First-principles data

Cd2HgS2Se2Zn (space group Pmm2) by r2SCAN → atomic volume 26 Å^3/atom
pyrochlore Hf2La2O7 by AM05 → atomic volume 14 Å^3/atom
La2Mg2Pd (space group I4/mmm), (001) in-plane biaxial strain of +3% by r2SCAN+SOC → atomic volume 28 Å^3/atom
YRhAuIn (space group Pmmm) by r2SCAN → atomic volume 20 Å^3/atom
Al3PSb2 (space group I-4m2), -1% biaxial strain in the (110) plane by r2SCAN → atomic volume 26 Å^3/atom
As4Ba2CoIr3 (space group C222) by HSE06 → atomic volume 21 Å^3/atom
AuPt (space group P-3m1) by EAM (force field) → atomic volume 16 Å^3/atom
ILi2O6Y (space group R-3) by PBEsol → atomic volume 12 Å^3/atom
AsBi4PSSe3 (space group Cm) by PET-OMAD-S (machine-learned potential) → atomic volume 26 Å^3/atom
Mg2La2Ag2SiGe3 (space group C2) by HISS+SOC → atomic volume 21 Å^3/atom
PSc2Se (space group C2/m) by PBEsol → atomic volume 19 Å^3/atom
CaB2SiO6 (space group R-3), -1% biaxial strain in the (11-20) plane by PBEsol → atomic volume 9 Å^3/atom
GaRb2Se6Tl (space group Cm) by PET-OMat-S (machine-learned potential) (remark: doubtful: it relaxed to a cell whose proportions differ from the given one's by over 8%) → atomic volume 34 Å^3/atom
CdI2-type SiS2 (space group P-3m1) by r2SCAN+rVV10 → atomic volume 18 Å^3/atom; vs experiment: SiS2 (I-42d): volume = 21.34 Å³/atom (diffraction)
AlTiY (space group P4/nmm) by HSE12s+SOC → atomic volume 23 Å^3/atom
HfS2Se6TiZr2 (space group P1) by r2SCAN+D3(BJ) → atomic volume 24 Å^3/atom